DFT results

When the (001) surface of Pt3Au2Cu4 in C2/m (15.6 Å film) is calculated with HSE06, the calculated band-gap energy is 0.0 eV.
When the (100) surface of orthorhombic CaYZn4 in No. 71 (6.6 Å film) is calculated with r2SCAN, the surface energy γ is 1.2 J m⁻².
When the (10-10) surface of hexagonal Mg3Y3RhPd2 in No. 189 (12.6 Å film) is calculated with PBEsol, the electronic density of states near the Fermi level (within about 0.2 eV) is 0.717 states/eV per atom.
We ran r2SCAN on the Pb(Al) defect (11-fold site) in δ-Pd2Al3 (1 in 27) and found that its substitutional energy is 1.7 eV.
We ran r2SCAN on ZrSc2RhCu2Al3 in Amm2 and found that its E_form is -0.6 eV per atom.
We ran r2SCAN on tetragonal Nb3B2 in No. 127 and found that its unit-cell parameter a is 6.206 Å, its c-axis length is 3.295 Å, its mass density is 7.861 g/cm3, its average nearest-neighbour interatomic distance is 2.228 Å and its mean interatomic distance between niobium and its 6 nearest neighbouring atoms is 2.525 Å. In experiments on it, a = 6.185, c = 3.281 Å (U3Si2 type) and the density is 7.906 g/cm³ (X-ray density).
When the C(i)^{×} defect in tetragonal YPt2B2C in No. 139 (30-atom cell, from the pure elements) is calculated with r2SCAN, the energy of formation is 2.8 eV.
When tetragonal MoFe4 in No. 139 is calculated with WC, the electronic density of states near the Fermi level (within about 0.2 eV) is 0.672 states/eV per atom, the spin polarization P close to the Fermi level is 17.08 % and the maximum site-projected spin moment is 2.502 μB.
When Ru3Ir in Imm2 is calculated with PBEsol, the E_form is 0.0 eV per atom.
When the Se(N) defect (site 2 of 2) in orthorhombic BeSiN2 (1 in 32) is calculated with HSE06, the substitutional energy is 7.2 eV.
We ran BEEF-vdW on rhombohedral Sc2GeSe in No. 166 and found that its electronic density of states near the Fermi level (within about 0.2 eV) is 0.221 states/eV per atom and its mean Fermi speed is 5.259 10⁵ m/s.
When RbZnAuTe2 in Cmme is calculated with HSE06, the E_form is -0.7 eV per atom.
When tetragonal Ti2CO in No. 141 is calculated with MACE-MPA-0 (machine-learned potential), the volume is 10 Å³/atom.
We ran PBEsol+DMFT on hexagonal Ti3Ni3Ge2Si in No. 189 and found that its max. long-lived d moment (PM state) is 0.151 μB and its largest unscreened (instantaneous) d-shell local moment is 1.634 μB.
We ran CHGNet 0.3.0 (machine-learned potential) on tetragonal Lu2VBiO8 in No. 82 and found that its maximum phonon frequency at Γ (simulation cell) is 688.4 cm⁻¹.
We ran r²SCAN-L on L12 MnPt3 in No. 221 and found that its electronic density of states near the Fermi level (within about 0.4 eV) is 0.780 states/eV per atom, its spin polarization P close to the Fermi level is 21.63 % and its maximum site-projected spin moment is 3.914 μB. Measurements on it find an ordered moment of 3.6 μB (Cu3Au type, for Mn, 77 K, neutron diffraction and magnetization).
When the Pt(Ag) defect in orthorhombic AgTaS3 in No. 63 (1 in 6) is calculated with r2SCAN, the electronic density of states near the Fermi level (within about 0.4 eV) is 0.162 states/eV per atom.
We ran PBEsol on the V(Zr)^{×} defect in tetragonal ScZr2Zn3 in No. 123 (24-atom cell) (remark: doubtful: this method may have relaxed the cell to another structure than the given one) and found that its electronic density of states near the Fermi level (within about 0.4 eV) is 0.886 states/eV per atom.
We ran r2SCAN on the (100) surface of tetragonal K3NiO2 in No. 136 (9.0 Å film) and found that its IP is 1.8 eV.
We ran r2SCAN on orthorhombic Pb2Cd6Se4TeS3 in No. 42 and found that its conduction-band effective mass is 0.25 mₑ.
We ran PBEsol on the Rb(Ba) defect in rhombohedral Ba2BiTaO6 (1 in 6) and found that its calculated width of the largest electronic gap close to E_F is 2.608 eV and its calculated highest occupied to lowest unoccupied eigenvalue gap is 0.000 eV. When Ba2BiTaO6 (R-3) is measured, the band gap is 3.2 eV (film, 40 nm, optical absorption).
We ran r²SCAN+rVV10 on CaNiPN in P4/nmm and found that its E_form is -1.1 eV per atom.
We ran rev-vdW-DF2 on Bi2TeSe3Cl8 in P1 and found that its enthalpy of mixing ΔH_mix from the P-1 end members BiTe2Cl4 and BiSe2Cl4 is -10.37 meV per atom.
When the W(Ta) defect in orthorhombic CuTa2O6 in No. 71 (1 in 8) is calculated with PBEsol, the net spin magnetization integrated over the cell is 3 μB and the maximum site-projected spin moment is 0.485 μB.
When the (010) surface of orthorhombic TiTaW2 in No. 44 (9.0 Å film) is calculated with LDA (remark: doubtful: it includes the strain energy of another functional's geometry), the surface energy γ is 2.9 J m⁻².
We ran HSE06 on a thin (010)-oriented layer of BeZnS2 (about 7 Å thick ({110} on the underlying cubic axes)) and found that its IP is 7.0 eV.
We ran r2SCAN on Zr substituting for Sc (8-fold site) in Sc4IrPt2Zn in R-3m (1 in 16) and found that its unit-cell parameter a is 4.635 Å, its c-axis length is 22.77 Å, its mean dopant–neighbour distance over the 8 closest atoms is 2.817 Å and its per-atom volume change ΔV/V_0 is 0.531 %.
When tetragonal Yb2CdS4 in No. 141 is calculated with SCAN+rVV10, the electronic density of states near the Fermi level (within about 0.4 eV) is 0.000 states/eV per atom.
When the Co(Ni) defect (11-fold site) in orthorhombic VNi in No. 62 (1 in 16) is calculated with r2SCAN, the electronic density of states near the Fermi level (within about 0.4 eV) is 0.952 states/eV per atom.
We ran HSE06 on the (110) surface of orthorhombic TiWB2 in No. 38 (5.5 Å film) and found that its electronic density of states near the Fermi level (within about 0.2 eV) is 0.325 states/eV per atom.
We ran r2SCAN on the (100) surface of tetragonal ZrCoSi in No. 129 (5.6 Å film) and found that its surface energy γ is 2.5 J m⁻².
We ran MACE-MPA-0 (machine-learned potential) on the V(Zr)^{×} defect in hexagonal HfZr2 in No. 191 (36-atom cell, Zr-rich) and found that its energy of formation is 1.7 eV.